Calculated properties

Compound	Space group	Case	Functional	Result	expt.
CuS	I4/mmm	-	PBE	atomic volume 17.5 Å³ per atom	CuS (P63/mmc): volume = 17.01 Å³/atom (diffraction)
rhombohedral Ag2TcBr6	R-3, no. 148	-	r2SCAN+rVV10	atomic volume 26.3 Å³ per atom	-
orthorhombic Sc2Se3	Fddd, no. 70	-	r2SCAN+rVV10	theoretical min. direct gap 0.90 eV	band gap = 2.13 eV
trigonal TlB2F7	P3_1, no. 144	-	r2SCAN	crystal density 4.18 g/cm³; formation energy with respect to competing phases 6 meV atom⁻¹; cohesive energy (E_coh) 4.95 eV atom⁻¹	-
hexagonal TaWGeC	P6_3mc, no. 186	-	r2SCAN	atomic volume 13.7 Å³ per atom	-
Cs4CuCl5	Amm2	-	r2SCAN+rVV10	crystal density 4.04 g/cm³; formation energy with respect to competing phases 32 meV atom⁻¹; cohesive energy (E_coh) 3.36 eV atom⁻¹	-
orthorhombic PrTiO2N	Pna2_1, no. 33	-	PBE	crystal density 6.27 g/cm³; formation energy with respect to competing phases 39 meV atom⁻¹	-
trigonal MgAl2Ge2	P-3m1, no. 164	-	PBE	B0 58 GPa	-
Ba2LaBiO6	Fm-3m	-	HSE06	theoretical min. direct gap 4.06 eV	Ba2LaBiO6 (C2/m): band gap = 1.6 eV (optical absorption)
cubic LiH	Fm-3m, no. 225	-	PBE	rigidity modulus 43 GPa; Young's modulus E 92 GPa	shear modulus = 36 GPa (isotropic average of measured elastic constants), Young's modulus = 78.1 GPa (polycrystal, 298 K, 6Li isotope, ultrasound)
monoclinic HgCdSe2	C2/c, no. 15	-	HSE06	theoretical band gap 1.68 eV	-
triclinic Li2Mg5Ni3O10	P-1, no. 2	-	r2SCAN	ΔEf -2.20 eV atom⁻¹	-
Fe3Cl8	P1	transition: Curie	r2SCAN linear response	Weiss constant θ from linear-response Jij -228 K; spin-wave bandwidth (linear response) 48 meV; linear-response spin-wave stiffness constant 126 meV Å²	-
tetragonal LiTaOCl4	I-4, no. 82	-	r2SCAN+rVV10	atomic volume 20.7 Å³ per atom	-
monoclinic Li3Ni2RuO6	C2/m, no. 12	-	r2SCAN	theoretical band gap 0.55 eV	-
β-Rh2O3	-	-	r2SCAN	total magnetic moment per atom 0.00 μB/atom	-
GdTe2	Pbcm	-	r2SCAN	crystal density 7.08 g/cm³; formation energy with respect to competing phases 43 meV atom⁻¹; cohesive energy (E_coh) 4.21 eV atom⁻¹; Fermi-level density of states 0.42 per eV per atom	-
trigonal Mg3Mn2ZnP4	P3m1, no. 156	-	r2SCAN+rVV10	ΔEf -0.63 eV atom⁻¹	-
SnO	Cmce	-	optB86b-vdW	total magnetic moment per atom 0.00 μB/atom	-
B2 GdMg	Pm-3m	-	PBE	B0 37 GPa	-
orthorhombic U2BC	Cmcm, no. 63	-	PBE	atomic volume 14.4 Å³ per atom	-
cubic Ba2NiUO6	Fm-3m, no. 225	element: Ni	PBEsol, harmonic	softest optical mode frequency at q = 0 in GGA-PBEsol (negative if unstable) 65 cm⁻¹; PBEsol maximum zone-center phonon frequency without the nonanalytic term 697 cm⁻¹; PBEsol frequency of the softest cell-doubling mode (negative values denote imaginary modes) 65 cm⁻¹; GGA-PBEsol frequency of the leading phonon instability (negative, 0 if absent) 0 cm⁻¹; maximum phonon frequency (PBEsol) 697 cm⁻¹; mean vibrational frequency calculated with the PBEsol functional 266 cm⁻¹	highest zone-centre phonon = 743 cm⁻¹ (powder, Raman)
rhombohedral Lu3RhO6	R-3, no. 148	-	r2SCAN	atomic volume 13.0 Å³ per atom	-
cubic GaV4S8	-	-	PBE	crystal density 3.82 g/cm³; formation energy with respect to competing phases -1 meV atom⁻¹; cohesive energy (E_coh) 4.67 eV atom⁻¹; Fermi-level density of states 0.27 per eV per atom	-